Simulation summary

crystal & symmetry & system & theory & remark & result & experiment \\
\hline
Pbcn Mo2C(010) on P42/mnm TaO2(100) & - & - & r²SCAN+rVV10 & - & work of separation W$_{sep}$ 2.71 J/m^2; shortest nearest-neighbour distance across the interface 2.08 Å; ΔΦ (Mo$_2$C relative to TaO$_2$) -0.18 eV & - \\
YCo$_2$In$_5$ & Immm & - & r²SCAN with spin–orbit coupling & - & MAE/V 0.42 MJ/m³; magnetic anisotropy energy (MAE) 0.22 meV per magnetic atom & - \\
Ni$_5$Pd$_4$ & I4/mmm & - & r²SCAN with spin–orbit coupling & - & MAE/V 0.34 MJ/m³; magnetic anisotropy energy (MAE) 0.049 meV per magnetic atom; magnetic anisotropy field H$_K$ 1.5 T; magnetic hardness parameter κ 1.17; theoretical limit of the magnetic energy product (BH)_max 63 kJ/m³ & - \\
Na$_4$UZr$_3$Te$_8$ & R-3m & - & r²SCAN+rVV10 & - & electric field gradient V$_{zz}$ at Zr -2.66 ×10²¹ V/m²; η of the EFG at Zr 0.96; abs(C$_Q$) for Zr 11.3 MHz; position of the highest-frequency peak in the zirconium NQR spectrum 3.01 MHz & - \\
BaLa$_2$In$_2$S$_7$ & Pbam & conduction-band electrons & r²SCAN with spin–orbit coupling & - & highest power factor normalised by the relaxation time at room temperature 2.6 ×10¹⁰ W/(m K² s) & - \\
high-pressure clinoenstatite (magnesium metasilicate) & - & Si-on-Mg antisite defect, site 4e at 0 0.1 0.25, in the growth that favours it most & r²SCAN with HSE06 band edges & further charges may be stable & formation energy with the Fermi level at midgap 1.37 eV & - \\
AcNiOsO$_6$ & P312 & - & r²SCAN+U & - & electric field gradient V$_{zz}$ at Ac -2.75 ×10²¹ V/m²; η of the EFG at Ac 0.00 & - \\
TiN(001) on a B-terminated aluminium diboride-type YB$_2$(0001) substrate & - & - & r²SCAN+rVV10 & this method failed its lab check & work of separation W$_{sep}$ 3.46 J/m^2; work of adhesion (limited to the metal's work of cohesion) 3.09 J/m^2; equilibrium wetting angle θ$_{eq}$ 0 ° & - \\
ruthenium diselenide & Pa-3 & on the r2SCAN structure & G0W0 and the Wannier-Mott model, for the lowest exciton, which may be dark or indirect & estimated for the indirect exciton, with the direct one at 0.99 eV, and with the binding by the Wannier–Mott model & calculated optical gap E$_{opt}$ 0.74 eV & band gap = 0.9 eV \\
BaAu2SnTe4 & I222 & - & r²SCAN+rVV10 & - & electric field gradient V$_{zz}$ at Au -37.1 ×10²¹ V/m²; η of the EFG at Au 0.17 & - \\
WSe$_2$/PbBi$_2$Te$_4$ bilayer & - & - & r²SCAN+rVV10 with HSE06 band edges & this method failed a lab check: barrier for holes & valence band offset E$_v$(PbBi$_2$Te$_4$) − E$_v$(WSe$_2$) -0.269 eV & - \\
Ca2PtCuAl4 & Amm2 & - & r2SCAN & - & electric field gradient V$_{zz}$ at Pt 13.6 ×10²¹ V/m²; η of the EFG at Pt 0.72; η of the EFG at Cu 0.18 & - \\
Y3AlTiS7 & P63 & - & r²SCAN shifted to the HSE06 gap & - & refractive index at 589 nm (E ⊥ c) 2.85; refractive index along the c axis at 589 nm 1.67 & - \\
IrPd$_2$Bi$_4$ & C2/m & - & r2SCAN & - & electric field gradient V$_{zz}$ at Ir 4.22 ×10²¹ V/m²; η of the EFG at Ir 0.47; abs(C$_Q$) for Ir 83.3 MHz; position of the highest-frequency peak in the iridium NQR spectrum 43.1 MHz & - \\
film of ErAu$_2$ on ZnO(000-1) & - & - & r2SCAN & - & energy per unit interface area -1.75 J/m^2 & - \\
Fr2CoCl5 & I4mm & - & r²SCAN+U+rVV10 shifted to the HSE06 gap & - & calculated E$_{onset}$ − E$_g$ 0.30 eV; E$_{onset}$ (direct absorption, α = 10/μm) 2.01 eV; optical absorption coefficient for vertical transitions at a wavelength of 589 nm 14 per μm; ideal solar cell efficiency η (thickness L = 0.5 μm, direct absorption) 17.3 % & - \\
PbCrO4 & P21/c & on the r2SCAN structure & G₀W₀@r²SCAN, plus r²SCAN's shift by spin-orbit coupling & - & calculated energy gap 3.18 eV & band gap = 2.3 eV \\
CrNi$_6$In & P4/mmm & - & r²SCAN with spin–orbit coupling & - & m$_{orb}$(Cr) for M ∥ c 0.001 Bohr magnetons; m$_{orb}$(Cr) for M ∥ a 0.002 Bohr magnetons & - \\
CrFe6Ge & P4/mmm & - & r²SCAN with spin–orbit coupling & - & m$_{orb}$(Cr) for M ∥ c -0.014 Bohr magnetons; m$_{orb}$(Cr) for M ∥ a -0.012 Bohr magnetons & - \\
R3m GeTe(11-20) on I-42d AgGaTe2(110) & - & - & r²SCAN+rVV10 with HSE06 band edges & this method missed its lab check & valence band offset E$_v$(GeTe) − E$_v$(AgGaTe$_2$) 0.62 eV; conduction band offset E$_c$(GeTe) − E$_c$(AgGaTe$_2$) 0.16 eV & - \\
CsMnAcBr$_6$ & P-31c & - & r²SCAN with spin–orbit coupling & - & m$_{orb}$(Mn) for M ∥ c 0.012 Bohr magnetons; orbital magnetic moment of manganese with spins along [1 −1 0] 0.012 Bohr magnetons & - \\
caesium metavanadate & Pbcm & at 300 K & r2SCAN & - & a-axis lattice thermal conductivity of a single 100 nm grain 0.50 W m⁻¹ K⁻¹; intragrain lattice thermal conductivity along b for a grain size of 100 nm 0.68 W m⁻¹ K⁻¹; intragranular κ$_{lat}$ along the c axis (grain size 100 nm) 2.4 W m⁻¹ K⁻¹ & - \\
NbNiPt$_2$ & Pmmn & - & r2SCAN & - & electric field gradient V$_{zz}$ at Pt -5.38 ×10²¹ V/m²; η of the EFG at Pt 0.44 & - \\
β-sodium gallate & - & Ga interstitial, in the growth that favours it most & r²SCAN with HSE06 band edges & further charges may be stable & formation energy with the Fermi level at midgap 1.07 eV & - \\
Co$_8$PdS$_8$ & Fm-3m & neutral Pd monovacancy, Pd-rich & r2SCAN & - & formation energy before geometry optimization 1.52 eV & - \\
Mg$_4$RhIrIn$_2$ & P-6m2 & 193Ir Mössbauer spectroscopy & r2SCAN & - & Ir quadrupole splitting 0.94 mm/s; electric field gradient V$_{zz}$ at Ir 6.11 ×10²¹ V/m²; η of the EFG at Ir 0.00 & - \\
alpha-germanium monotelluride & - & - & rev-vdW-DF2 & - & G$_{iso}$ 26.0 GPa; Young's modulus (isotropic average) 62.9 GPa; polycrystalline Poisson's ratio ν 0.208; single-crystal elastic constant C11 91.4 GPa; single-crystal elastic constant C12 17.3 GPa; single-crystal elastic constant C13 21.2 GPa & shear modulus = 20 GPa (resonant ultrasound spectroscopy at room temperature), Young's modulus = 50.9 GPa (resonant ultrasound spectroscopy at room temperature), Poisson's ratio = 0.25 (rhombohedral, ceramic, 300 K, derived from ultrasonic sound velocities) \\
Y$_6$PtTe$_2$ & P-62m & - & r²SCAN+rVV10 & - & electric field gradient V$_{zz}$ at Pt 32.6 ×10²¹ V/m²; η of the EFG at Pt 0.00 & - \\
HfTi4Ir & C2/m & - & r2SCAN & - & abs(C$_Q$) for Ir 140 MHz; position of the highest-frequency peak in the iridium NQR spectrum 74.4 MHz & - \\
Hg$_3$Ta$_2$(SO$_4$)F$_{10}$ & Fdd2 & - & r²SCAN+rVV10 & - & η of the EFG at S 0.17 & - \\
PtSe2F & P-1 & - & r²SCAN+rVV10 & - & Pt RMS displacement per axis at 0 K 0.030 Å; Se RMS displacement per axis at 0 K 0.039 Å; F RMS displacement per axis at 0 K 0.073 Å & - \\
FePtSe$_4$ & C2/m & - & r²SCAN+rVV10 & - & Fe 3d partial density of states at the Fermi level per eV per Fe atom 0.97; Pt 5d partial density of states at the Fermi level per eV per Pt atom 0.069; Se 4p partial density of states at the Fermi level per eV per Se atom 0.23 & - \\